Computed values

| Compound | Symmetry | Case | Functional | Remark | Result | expt. |
|---|---|---|---|---|---|---|
| K2ScSbTe3S | Pm | -1.2% uniaxial strain along [001] | TASK | - | calculated lowest direct band-gap energy E_dir 2.164 eV | - |
| tetragonal manganese distannide | P4/mmm | - | PBEsol | not the ground state | V/N 21 A^3/atom | MnSn2 (I4/mcm): volume 19.94 Å³/atom (157 K, diffraction) |
| trigonal Mg3HgZn4Te8 | P3m1 | - | PBEsol | - | lowest zone-center optical phonon frequency (negative if imaginary) 14.70 cm^-1 | - |
| hexagonal SrPdSb | P-6m2 | uniaxial strain ε = +2% along [1-100] | LAK | - | V/N 28 A^3/atom | - |
| cubic KBaSb | F-43m | - | r²SCAN | - | V/N 47 A^3/atom | - |
| monoclinic SrNbSbO6 | Cm | - | PBEsol | - | Debye temperature (elastic) 398.7 K | - |
| MgRhCuGa | Pmmm | - | HSE06 | doubtful: it relaxed to a cell whose proportions differ from the given one's by over 8% | calculated energy gap 0.0 eV | - |
| tetragonal Hg2GeTe4 | I-42m | - | rev-vdW-DF2 | - | V/N 36 A^3/atom | - |
| tetragonal RbLi2CuS2 | I4/mmm | - | HSE06 | - | mass per unit volume 2.858 g cm⁻³; average distance from each atom to its closest neighbor 2.432 Å; lattice parameter a 4.532 Å; lattice constant c 12.84 Å; avg. NN distance at the Li site (4 neighbors) 2.515 Å | - |
| ThSi2-type yttrium disilicide | I4_1/amd | +1.5% biaxial strain parallel to (001) | r2SCAN-L | - | average DOS within approximately ±0.2 eV of the Fermi level 0.449 states/eV per atom; strain energy per atom 2.031 meV per atom; ⟨σ_∥⟩ (tension positive) 0.924 GPa | - |
| tetragonal CaMg2Ag3 | P4/mmm | - | HSE12 | - | B_0 51 GPa | - |
| monoclinic Sc2InN3 | P2/m | - | PBEsol | - | V/N 12 A^3/atom | - |
| hexagonal MgZnSn | P6_3/mmc | - | PBEsol | - | ΔE_f -0.1 eV/atom | - |
| L12 Pd3Sn | Pm-3m | - | HSE03 | - | calculated energy gap 0.0 eV | - |
| tetragonal calcium magnesium silicide | P4/nmm | - | HSE06 | - | calculated energy gap 0.5 eV | CaMgSi (Pnma): band gap 0.26 eV (photoemission) |
| LaMnRuP2 | I-4m2 | - | HISS | - | calculated energy gap 0.0 eV | - |